{"compound": "GeZrO3", "space_group": "R3m, #160", "method": "DFT-LDA", "calculated band-gap energy [eV]": 3.48}
{"compound": "RuCu3Al5", "space_group": "I-4m2", "system": "-2.4% uniaxial strain along [100]", "method": "PBEsol+DMFT", "maximum dynamically screened moment of a d shell in the paramagnetic state [Bohr magnetons]": 0.235, "largest instantaneous d-electron local moment [Bohr magnetons]": 1.514, "effective mass enhancement": 1.145}
{"compound": "C16H11IS", "space_group": "P1, #1", "method": "rVV10", "remark": "doubtful", "harmonic average of the effective mass of holes over crystal directions [m₀]": 3.235}
{"compound": "ordered In0.5Ga0.25Al0.25S", "space_group": "I-4, #82", "method": "r2SCAN meta-GGA", "ΔHf [eV atom⁻¹]": -0.74}
{"compound": "MgZn5S4Se2", "space_group": "P3m1, #156", "system": "under 1 GPa", "method": "DFT (PBEsol)", "harmonic average of the effective mass of holes over crystal directions [m₀]": 0.394}
{"compound": "ZrTaAg8", "space_group": "C2/m", "method": "r2SCAN meta-GGA", "remark": "without LO-TO splitting", "top zone-centre optical mode [1/cm]": 197}
{"compound": "URh2Si2", "space_group": "I4/mmm, #139", "system": "+3.6% biaxial strain parallel to (110)", "measured": "unstrained URh2Si2 (ThCr2Si2 type, I4/mmm): ordered moment = 1.95 μB (for U)", "method": "PBEsol+SOC", "density of states N(E) averaged over approximately EF ± 0.4 eV [states/eV per atom]": 1.384, "largest atomic spin magnetic moment [Bohr magnetons]": 1.478, "maximum absolute site-resolved orbital moment m_orb [Bohr magnetons]": 2.124}
{"compound": "lithium disulfide", "space_group": "Fm-3m, #225", "method": "DFT (PBEsol)", "volume per atom [A^3/atom]": 15.2}
{"compound": "C6H18SSi2", "space_group": "C2/c", "measured": "volume = 10.43 Å³/atom (100 K, diffraction)", "method": "r²SCAN+D3(BJ)", "volume per atom [A^3/atom]": 9.8}
{"compound": "Li3SbS3", "space_group": "R-3", "method": "DFT (PBEsol)", "harmonic average of the effective mass of holes over crystal directions [m₀]": 1.006}
{"compound": "C20H16Br4FeS8Se8", "space_group": "P-1", "system": "-0.8% biaxial strain in the (010) plane", "method": "r²SCAN+D3(BJ)", "density of states N(E) averaged over approximately EF ± 0.4 eV [states/eV per atom]": 0.110, "spin polarisation in the vicinity of the Fermi level [%]": -38.05, "largest atomic spin magnetic moment [Bohr magnetons]": 3.802, "energy relative to the unstrained structure [meV atom⁻¹]": 0.150, "half-trace of the in-plane stress tensor (compression negative) [GPa]": -0.183}
{"compound": "ordered GaP0.2As0.8", "space_group": "Imm2, #44", "method": "r2SCAN meta-GGA", "maximum first-shell P–neighbour separation r_max [angstrom]": 2.393}
{"compound": "C4H3BrN2", "space_group": "P21/c, #14", "system": "under 2 GPa", "measured": "C4H3BrN2 (P21/c) at ambient pressure: volume = 12.61 Å³/atom (193 K, diffraction)", "method": "rVV10", "volume per atom [A^3/atom]": 10.9}
{"compound": "Co4Ag3In3Sn2", "space_group": "R3m", "method": "DFT (PBEsol)", "remark": "not the ground state", "calculated density [g/cm³]": 8.712, "average distance from each atom to its closest neighbor [angstrom]": 2.551, "lattice constant a [angstrom]": 4.267, "lattice parameter c [angstrom]": 41.39, "average Co-site bond length (8 nearest neighbors) [angstrom]": 2.607}
{"compound": "LuNi7O12", "space_group": "Im-3, #204", "method": "DFT (PBEsol)", "remark": "doubtful", "volume per atom [A^3/atom]": 8.9}
{"compound": "Co3PtSe4S4", "space_group": "C2/m, #12", "method": "DFT-LDA", "calculated band-gap energy [eV]": 0.00}